{"formula": "intermetallic ScSn2", "sg": "Cmcm", "xc": "DFT (r2SCAN)", "lowest optical phonon at the zone centre (negative if imaginary) [cm⁻¹]": 58.27}
{"formula": "Ca4ClF3At4", "sg": "I-42m", "xc": "r2SCAN+D3(BJ)", "volume [Å³ per atom]": 27.2}
{"formula": "cobalt zirconium germanide (Co2ZrGe2)", "sg": "I4/mmm", "case": "-0.8% biaxial strain in the (110) plane", "xc": "DFT (r2SCAN)", "lattice constant a [Å]": 3.790, "lattice constant c [Å]": 9.902, "density [g/cm³]": 8.277, "mean distance to the nearest neighbour [Å]": 2.408, "shortest distance from Zr to its first shell of neighbours [Å]": 2.923, "longest distance from Zr to its first shell of neighbours [Å]": 3.117}
{"formula": "intermetallic Nb2CrCu", "sg": "Fm-3m", "xc": "DFT (PBEsol)", "remark": "doubtful", "mean Fermi velocity [10⁵ m/s]": 3.459}
{"formula": "Sc4InSiC2", "sg": "P-6m2", "xc": "HSE12s", "volume [Å³ per atom]": 17.4}
{"formula": "CdHgZn2S4", "sg": "Cm", "xc": "DD-r2SCANH", "theoretical smallest direct gap [eV]": 2.369}
{"formula": "barium platinum selenide (Ba2PtSe)", "sg": "R-3m", "xc": "PET-MAD-S 1.6+D3(BJ) (machine-learned potential)", "bulk modulus [GPa]": 41}
{"formula": "GaB3N3P", "sg": "R3m", "xc": "GFN1-xTB (tight binding)", "remark": "without LO-TO splitting", "highest zone-center phonon [cm⁻¹]": 1079}
{"formula": "ZnGa2SSe3", "sg": "P1", "xc": "DFT (PBEsol)", "bulk modulus [GPa]": 44}
{"formula": "BaGa2Te4", "sg": "Cccm", "case": "on the lattice of SrGa2Te4", "xc": "DFT (PBEsol)", "theoretical smallest direct gap [eV]": 0.424}
{"formula": "SrIn2O4 (strontium indate)", "sg": "Pnma", "case": "+1.6% biaxial strain in the (001) plane, other dimensions held", "xc": "DFT (PBEsol)", "static dielectric constant": 16.3, "experiment": "unstrained SrIn2O4 (Pnma): static permittivity 11.2 (polycrystal, infrared reflectivity)"}
{"formula": "cesium mercury gallium selenide (CsHg2GaSe4)", "sg": "I222", "xc": "DFT (r2SCAN)", "lattice constant a [Å]": 6.698, "lattice constant b [Å]": 8.482, "lattice constant c [Å]": 9.308, "density [g/cm³]": 5.776, "mean distance to the nearest neighbour [Å]": 2.602}
{"formula": "Cd3Zn2Se2Te3", "sg": "Imm2", "case": "+2% biaxial strain in the (010) plane", "xc": "HSE12+SOC", "volume [Å³ per atom]": 30.6}
{"formula": "cesium strontium bismuth arsenide (Cs2Sr2BiAs)", "sg": "P4mm", "xc": "hybrid DFT (HSE06)", "theoretical smallest direct gap [eV]": 1.476}
{"formula": "Cd3ZnS3Te", "sg": "Pm", "xc": "MACE-MPA-0+D3(BJ) (machine-learned potential)", "bulk modulus [GPa]": 54}
{"formula": "vanadium nickel silicide (VNiSi)", "sg": "Imma", "xc": "HISS", "density of states within about 0.2 eV of the Fermi level [states/eV per atom]": 0.450}
{"formula": "Zn3S2Te", "sg": "I-4m2", "xc": "DFT (LDA)", "remark": "doubtful: it includes the strain energy of another functional's geometry", "formation energy [eV per atom]": -0.67}
{"formula": "magnesium yttrium selenide (MgY2Se4)", "sg": "R-3m", "xc": "mTASK", "theoretical smallest direct gap [eV]": 3.188}
{"formula": "HfNb3CN3", "sg": "Pm-3m", "xc": "DFT (LDA)", "bulk modulus [GPa]": 335}
{"formula": "Ga4P2AsSb", "sg": "P3m1", "xc": "TPSS", "formation energy [eV per atom]": -0.26}
{"formula": "scandium gallium aluminum nitride (Sc2GaAlN4)", "sg": "P4/mmm", "case": "+1.2% biaxial strain in the (001) plane", "xc": "DFT (PBEsol)", "volume [Å³ per atom]": 10.3}
{"formula": "CuInC4N4", "sg": "P-43m", "xc": "vdW-DF-cx", "remark": "doubtful: it includes the strain energy of another functional's geometry", "formation energy [eV per atom]": 0.54}
{"formula": "In3Ga4P6As", "sg": "R3m", "case": "+3% biaxial strain in the (0001) plane", "xc": "DSH", "theoretical band gap [eV]": 1.24}
{"formula": "palladium boride (Pd2B)", "sg": "Pnnm", "case": "-3.6% biaxial strain in the (100) plane", "xc": "DFT (r2SCAN)", "lowest optical phonon at the zone centre (negative if imaginary) [cm⁻¹]": 86.23}
{"formula": "rubidium lithium tin chloride (RbLiSnCl6)", "sg": "P312", "case": "-1.6% biaxial strain in the (0001) plane", "xc": "DFT (PBEsol)", "energy relative to the unstrained cell [meV/atom]": 1.315, "mean in-plane stress, positive in tension [GPa]": -0.457}
{"formula": "intermetallic CaSn2", "sg": "P-3m1", "case": "+4.5% uniaxial strain along [11-20]", "xc": "HISS", "volume [Å³ per atom]": 30.9}
{"formula": "CaCuO2", "sg": "P4/mmm", "case": "-0.75% uniaxial strain along [110]", "xc": "DFT (r2SCAN)", "remark": "without LO-TO splitting", "highest zone-center phonon [cm⁻¹]": 612, "experiment": "CaCuO2 (infinite-layer, P4/mmm): highest zone-centre phonon 573 cm⁻¹ (film, 300 K, infrared reflectivity)"}
{"formula": "L12 TaRh3", "xc": "PET-OMAD-S (machine-learned potential)", "remark": "without LO-TO splitting", "highest zone-center phonon [cm⁻¹]": 223}
{"formula": "Ni3In2Se2 shandite", "case": "-0.75% biaxial strain in the (11-20) plane", "xc": "hybrid DFT (HSE06)", "density of states within about 0.2 eV of the Fermi level [states/eV per atom]": 0.247, "energy relative to the unstrained cell [meV/atom]": 0.861, "mean in-plane stress, positive in tension [GPa]": -1.057}
{"formula": "AgCuMgSnTe4", "sg": "I-4", "xc": "DFT (r2SCAN)", "lattice constant a [Å]": 6.365, "lattice constant c [Å]": 12.53, "density [g/cm³]": 5.395, "mean distance to the nearest neighbour [Å]": 2.660, "shortest distance from Te to its first shell of neighbours [Å]": 2.575, "longest distance from Te to its first shell of neighbours [Å]": 2.821}
{"formula": "naquite (iron monosilicide)", "case": "+3% biaxial strain in the (001) plane, other dimensions held", "xc": "DFT (r2SCAN)", "mean distance to the nearest neighbour [Å]": 2.290, "shortest distance from Fe to its first shell of neighbours [Å]": 2.290, "longest distance from Fe to its first shell of neighbours [Å]": 2.767}
{"formula": "RbInPH", "sg": "P63mc", "xc": "hybrid DFT (HSE06)", "theoretical smallest direct gap [eV]": 2.065}